First-principles data

CsO6Ti3 (Cm) / r2SCAN / cell volume per atom: 16.5 Å^3/atom
Ca3N3Th (Pm-3m) / r2SCAN+rVV10 / cell volume per atom: 18.1 Å^3/atom
silicon carbide (SiC) (Pmn21) / r2SCAN / cell volume per atom: 10.5 Å^3/atom; vs measured: SiC (R3m): volume = 10.36 Å³/atom (diffraction)
La5O11 (Cm) / r2SCAN / cell volume per atom: 15.8 Å^3/atom
IrOsSSbSeTe (Pc) / r2SCAN / cell volume per atom: 19.4 Å^3/atom
copper(II) sulfide (CuS) (R-3m) / r2SCAN / cell volume per atom: 17.1 Å^3/atom; vs measured: CuS (P63/mmc): volume = 17.01 Å³/atom (diffraction)
Ga2MnRu (Fm-3m) / r2SCAN / cell volume per atom: 13.8 Å^3/atom
GeSi4Th2Y (Amm2) / HSE06 / cell volume per atom: 21.4 Å^3/atom
Cu2CdSiS4 (C2/m) / r2SCAN+rVV10 / cell volume per atom: 19.7 Å^3/atom; vs measured: Cu2CdSiS4 (Pmn21): volume = 19.24 Å³/atom (diffraction)
MgIn3As3Te (C2/m) / r2SCAN+rVV10 / cell volume per atom: 29.3 Å^3/atom
B4Co4Lu (P42/nmc) / r2SCAN / cell volume per atom: 9.4 Å^3/atom
Al8Cu3GaO15 (Cm) / r2SCAN / cell volume per atom: 9.7 Å^3/atom